Simulation summary

compound & space group & measured & method & V/N [Å³ per atom] \\
\hline
Ca₆Sc₂N₂Bi₃Sb & C2 & - & PET-OMat-S (machine-learned potential) & 25.3 \\
BiIrSe & P2₁3 & - & r²SCAN & 21.3 \\
PtSn₂S₆ & C2/m & - & MACE-MPA-0+D3(BJ) (machine-learned potential) & 21.0 \\
LaKS₂ & R-3m & volume 28.79 Å³/atom (300 K, diffraction) & r²SCAN & 29.2 \\
Sn5S2Se8 & C2/m & - & r2SCAN+D3(BJ) & 25.7 \\
Sc4AsTe4 & I4/m & - & r2SCAN+SOC & 26.9 \\
VTaGe & P-62m & - & r²SCAN & 15.4 \\
rock-salt AgF & Fm-3m & volume 14.89 Å³/atom (diffraction) & GGA-PBEsol & 14.5 \\
Ta2NbW5 & I4/mmm & - & PET-MAD-S 1.6 (machine-learned potential) & 16.6 \\
Tl₂MgSiTe₄ & I-42m & - & GGA-PBEsol & 30.1 \\
Ag₂O₃ & Fdd2 & volume 12.36 Å³/atom (diffraction) & PET-MAD-S 1.6 (machine-learned potential) & 12.4 \\
In₂BiLaO₆ & Pmn2₁ & - & r²SCAN & 13.9 \\